First-principles data

* HgZn2S2Se (P3m1): hybrid DFT (HSE06) calculated band gap 1.67 eV
* Sn-Cu-Au compound Sn4CuAu3 (P-3m1), -1% biaxial strain in the (0001) plane: AM05 density of states at the Fermi level 0.336 states/eV per atom, energy relative to the unstrained cell 1.787 meV/atom, mean in-plane stress, positive in tension -1.573 GPa
* gallium(II) sulfide (GaS) (R3m), on the lattice of GaSe: HSE06@PBE calculated smallest direct gap 1.556 eV; vs experimental value: unstrained GaS (P63/mmc): smallest direct gap 3.05 eV
* magnesium lead arsenide Mg2Pb3As3 (P4mm): DFT (LDA) (remark: doubtful) density of states within about 0.2 eV of the Fermi level 0.472 states/eV per atom
* Pt-Rh compound Pt5Rh3 (I4/mmm), +1% biaxial strain in the (001) plane: DFT-PBEsol density of states within about 0.2 eV of the Fermi level 1.762 states/eV per atom, energy relative to the unstrained cell 3.128 meV/atom, mean in-plane stress, positive in tension 3.401 GPa
* ZrSiC2 (P6_3mc), +2.4% biaxial strain in the (0001) plane, other dimensions held: DFT-PBE electron effective mass 0.52 electron masses
* ordered PbS0.6Te0.4 (R-3m), -1.6% biaxial strain in the (0001) plane: DFT-PBE electron effective mass 0.14 electron masses
* Mg4In2SbAs (P4/mmm): DFT-PBEsol volume 21.9 Å³ per atom
* Zr-Al-Sn compound ZrAl2Sn (Pmm2), +2% uniaxial strain along [100]: DFT-PBE density of states within about 0.2 eV of the Fermi level 0.435 states/eV per atom, energy relative to the unstrained cell 3.117 meV/atom, uniaxial stress, positive in tension 2.300 GPa
* Ge7C (Pmn2_1): DFT (r2SCAN) formation energy 0.34 eV per atom
* tin hafnium titanium oxide Sn2HfTiO6 (I4mm): MACE-MPA-0 (machine-learned potential) volume 14.5 Å³ per atom
* bismuth vanadium sulfide BiVS4 (P-6m2): PBE+D3(BJ) lattice constant a 3.414 Å, lattice constant c 11.88 Å, density 5.373 g/cm³, mean distance to the nearest neighbour 2.567 Å, shortest distance from S to its first shell of neighbours 2.421 Å, longest distance from S to its first shell of neighbours 2.714 Å